Simulation summary

Crystal  Symmetry  Case  Theory  Remark  Result  experiment
rhombohedral Sb  R-3m  -  DFT (r2SCAN)  -  Drude plasma energy ħω_p averaged over directions 2.359 eV; intraband plasma energy for polarisation parallel to the basal plane 2.673 eV; ω_p ∥ c 1.550 eV; ⟨ρλ⟩ (orientational average) 81.10 10⁻¹⁶ Ω m²; product of resistivity and electron mean free path in the ab plane 64.16 10⁻¹⁶ Ω m²; c-axis resistivity–mean free path product 171.8 10⁻¹⁶ Ω m²  -
Ir2GeSi  #225  -  r2SCAN+D3(BJ)  doubtful  Drude plasma energy ħω_p averaged over directions 7.401 eV; ⟨ρλ⟩ (orientational average) 8.227 10⁻¹⁶ Ω m²  -
WMo3  #123  -  DFT-PBEsol  -  Drude plasma energy ħω_p averaged over directions 7.967 eV; intraband plasma energy for polarisation parallel to the basal plane 8.066 eV; ω_p ∥ c 7.764 eV; ⟨ρλ⟩ (orientational average) 6.684 10⁻¹⁶ Ω m²; product of resistivity and electron mean free path in the ab plane 6.533 10⁻¹⁶ Ω m²; c-axis resistivity–mean free path product 7.007 10⁻¹⁶ Ω m²  -
hexagonal PdTe  -  under an applied pressure of 2 GPa  DFT-PBEsol  doubtful  Drude plasma energy ħω_p averaged over directions 5.969 eV; intraband plasma energy for polarisation parallel to the basal plane 5.462 eV  -
V2C  #164  -  DFT-PBEsol  doubtful  Drude plasma energy ħω_p averaged over directions 2.398 eV; intraband plasma energy for polarisation parallel to the basal plane 2.383 eV; ω_p ∥ c 2.427 eV; ⟨ρλ⟩ (orientational average) 24.85 10⁻¹⁶ Ω m²; product of resistivity and electron mean free path in the ab plane 25.55 10⁻¹⁶ Ω m²; c-axis resistivity–mean free path product 23.58 10⁻¹⁶ Ω m²  -
Na2In  #140  -  DFT-PBEsol  -  Drude plasma energy ħω_p averaged over directions 5.596 eV; intraband plasma energy for polarisation parallel to the basal plane 3.700 eV; ω_p ∥ c 8.158 eV; ⟨ρλ⟩ (orientational average) 15.57 10⁻¹⁶ Ω m²; product of resistivity and electron mean free path in the ab plane 29.98 10⁻¹⁶ Ω m²; c-axis resistivity–mean free path product 7.942 10⁻¹⁶ Ω m²  -
beta-LiAl  Fd-3m  at 15 GPa  DFT (r2SCAN)  -  Drude plasma energy ħω_p averaged over directions 2.570 eV; ⟨ρλ⟩ (orientational average) 38.62 10⁻¹⁶ Ω m²  -
ScAl3  #221  constrained to the RhAl3 lattice  DFT-PBEsol  -  Drude plasma energy ħω_p averaged over directions 6.195 eV; ⟨ρλ⟩ (orientational average) 11.89 10⁻¹⁶ Ω m²; Poisson's ratio (Voigt–Reuss–Hill average) 0.217; v_L (polycrystal) 9.541 km s⁻¹; transverse acoustic velocity v_T in polycrystalline form 5.733 km s⁻¹; Debye temperature from elastic constants 780.0 K  unstrained ScAl3 (L1_2, Pm-3m): Poisson's ratio 0.22 (298 K)
face-centered cubic Pt  -  -  DFT-PBE  -  Drude plasma energy ħω_p averaged over directions 8.479 eV; ⟨ρλ⟩ (orientational average) 3.546 10⁻¹⁶ Ω m²; Poisson's ratio (Voigt–Reuss–Hill average) 0.409; v_L (polycrystal) 3.912 km s⁻¹; transverse acoustic velocity v_T in polycrystalline form 1.536 km s⁻¹; Debye temperature from elastic constants 207.2 K  plasma energy 6.6 eV (300 K, infrared Drude fit), Poisson's ratio 0.39 (298 K), longitudinal speed of sound 3988 m/s (polycrystal, 293 K), transverse speed of sound 1.7 km/s, Debye temperature 230 K (approximate value)
rock-salt TaC  Fm-3m  -  DFT-PBEsol  -  Drude plasma energy ħω_p averaged over directions 8.293 eV; ⟨ρλ⟩ (orientational average) 6.962 10⁻¹⁶ Ω m²  plasma energy 7.9 eV (fit to optical phase data)
VB2  #166  -  DFT-PBEsol  doubtful  Drude plasma energy ħω_p averaged over directions 1.776 eV; ω_p ∥ c 1.876 eV; c-axis resistivity–mean free path product 49.74 10⁻¹⁶ Ω m²  -
hcp La  P63/mmc  -  DFT-PBEsol  -  Drude plasma energy ħω_p averaged over directions 5.275 eV; intraband plasma energy for polarisation parallel to the basal plane 5.100 eV; ω_p ∥ c 5.609 eV; ⟨ρλ⟩ (orientational average) 8.387 10⁻¹⁶ Ω m²; product of resistivity and electron mean free path in the ab plane 9.004 10⁻¹⁶ Ω m²; c-axis resistivity–mean free path product 7.375 10⁻¹⁶ Ω m²  -